CsRhSe2 [R3m, no. 160]
functional: MS-PBEl
calculated energy band gap: 1.23 eV

ZrNbAlC [P63mc], Ta substituting for Nb, 1 in 8
functional: r2SCAN+SOC
remark: doubtful: it includes the strain energy of another functional's geometry
ΔE_sub: -0.02 eV

CuGeSc(10-10) surface [P-62m, no. 189], 16.7 Å thick film
functional: HSE06
N(E) within ~0.2 eV of EF: 0.111 states/eV per atom

Ag2GeHgS2Se2(110) surface [Fmm2, no. 42], 5.8 Å thick film
functional: r2SCAN
IP: 5.99 eV

CN2Nd2O2(10-11) surface [P-3m1, no. 164], 6.2 Å thick film
functional: SevenNet-l3i5 (machine-learned potential)
surface energy per unit area: 1.12 J/m^2

Sn2YZn(100) surface [P4/nmm, no. 129], 8.6 Å thick film
functional: HSE06
N(E) within ~0.2 eV of EF: 0.328 states/eV per atom

epsilon-FeHO2 [Pmn21, no. 31]
functional: LDA
total magnetic moment per atom: 0.65 μB/atom

D024 Pt3Ti [P63/mmc, no. 194]
functional: r2SCAN+rVV10
N(E) within ~0.4 eV of EF: 0.494 states/eV per atom

Hf3Ti3Ge2Si [P31m], neutral Ti vacancy, 27-atom cell
functional: HSE06
N(E) within ~0.4 eV of EF: 0.528 states/eV per atom

AuGaSe2 [P42/m, no. 84], P-for-Se substitution (P(Se)), 1 in every 16 substituted
functional: HSE06
lattice parameter a: 6.562 Å
lattice constant c: 6.435 Å
average distance from the dopant site to its 3 nearest neighbors: 2.317 Å
change in average atomic volume: 1.404 %

Cu2O2ScSe2Y [P4mm, no. 99]
functional: HSE06
calculated energy band gap: 2.23 eV

CoCu2Ru [P4/mmm, no. 123], Mn-for-Co substitution (Mn(Co)), 1 in every 9 substituted
functional: HISS
N(E) within ~0.4 eV of EF: 0.360 states/eV per atom
spin polarization around the Fermi energy: -21.64 %
total magnetic moment per cell: 35.53 Bohr magnetons
maximum spin magnetic moment on a single atom: 4.149 Bohr magnetons

CoMgO3(10-11) surface [R-3, no. 148], 8.1 Å thick film
functional: HISS
calculated energy band gap: 3.34 eV

Pb4SnSe2Te3 [C2/m]
functional: r2SCAN
closest atom–atom distance: 3.064 Å

Ti2IrRhNi2Al2 [P-4m2], neutral Al vacancy, 32-atom cell
functional: r2SCAN
average outward displacement of the defect's nearest neighbors: 0.008 Å
maximum host-atom displacement Δr_max: 0.061 Å

B2CS3Zr6 [P-1, no. 2], neutral H interstitial defect (H(i)), 36-site supercell
functional: r2SCAN
N(E) within ~0.4 eV of EF: 0.306 states/eV per atom

S2SeY3 [P-3m1, no. 164], neutral vacant Se site (Va(Se)), 24-atom host supercell, chemical potentials taken from the elemental phases
functional: rev-vdW-DF2
remark: doubtful: it includes the strain energy of another functional's geometry
defect formation energy: 3.92 eV

MgLa2GeO6 [R-3], Nb substituting for La, 1 in 8
functional: HSE06
calculated largest gap near EF: 3.157 eV
calculated energy separation between the highest filled and lowest empty states: 1.804 eV
total magnetic moment per cell: 2 Bohr magnetons
maximum spin magnetic moment on a single atom: 1.492 Bohr magnetons

PdAu2Zn2 [R-3m]
functional: HSE06
N(E) within ~0.2 eV of EF: 0.184 states/eV per atom

Ca3Ga4Mg2 [C2/m, no. 12], neutral H interstitial defect (H(i)), 27-atom host supercell, chemical potentials taken from the elemental phases
functional: vdW-DF-cx
remark: doubtful: it includes the strain energy of another functional's geometry
defect formation energy: -0.43 eV

CCr2Si2Y2(100) surface [C2/m, no. 12], 8.5 Å thick film
functional: HSE06
remark: doubtful
E_vac − EF: 3.65 eV

O7Sc2V2 [C2/m, no. 12], Mn-for-Sc substitution (Mn(Sc)), 1 in every 6 substituted
functional: r2SCAN
ΔE_sub: 4.35 eV

AuMg3 [P63cm, no. 185]
functional: HSE06
ΔEf: -0.42 eV atom⁻¹

Rb3KAg2Sb2 [Pm], Sr substituting for K, 1 in 4
functional: r2SCAN
remark: doubtful
ΔE_sub: 0.27 eV

2H-Ag(10-11) surface, 8.8 Å thick film
functional: HSE06
calculated energy band gap: 0.00 eV
experiment: bulk Ag (Fm-3m): band gap = 0 eV (a metal, no gap)

Cd3Hg2S7Zn2 [Cm, no. 8], Al-for-Hg substitution (Al(Hg)) (site 1 of 2), 1 in every 6 substituted
functional: r2SCAN
lattice parameter a: 6.993 Å
lattice parameter b: 4.037 Å
lattice constant c: 23.58 Å
average distance from the dopant site to its 4 nearest neighbors: 2.276 Å
change in average atomic volume: -0.744 %

Ag3Au4Sn2(100) surface [C2/m, no. 12], 17.5 Å thick film
functional: MACE-MPA-0 (machine-learned potential)
surface energy per unit area: 0.57 J/m^2

BCNa [P-6m2, no. 187], Ga-for-B substitution (Ga(B)), 1 in every 12 substituted
functional: HSE06
calculated largest gap near EF: 0.914 eV
calculated energy separation between the highest filled and lowest empty states: 0.914 eV

Mo3N7TaW3 [Cm, no. 8], neutral vacant W site (Va(W)) (site 2 of 3), 42-atom host supercell, chemical potentials taken from the elemental phases
functional: PBEsol
defect formation energy: -1.23 eV

Mn2GeO4, (010) film, about 14 Å thick, with Mg for the outermost Mn
functional: PBEsol
mean nearest-neighbor separation: 1.938 Å
out-of-plane distance between the outermost atoms: 12.52 Å
distance from a substituted site to the nearest host atom in the film: 1.893 Å

As5In6P [R3, no. 146], O-for-As substitution (O(As)) (site 2 of 3), 1 in every 20 substituted
functional: r2SCAN
remark: doubtful
total magnetic moment per cell: 0.500 Bohr magnetons
maximum spin magnetic moment on a single atom: 0.016 Bohr magnetons

Ge2La2N2PdPt [P-4m2, no. 115]
functional: PBEsol
N(E) within ~0.4 eV of EF: 0.368 states/eV per atom
mixing enthalpy with respect to P4/nmm LaPdGeN and P4/nmm LaPtGeN: -3.937 meV/atom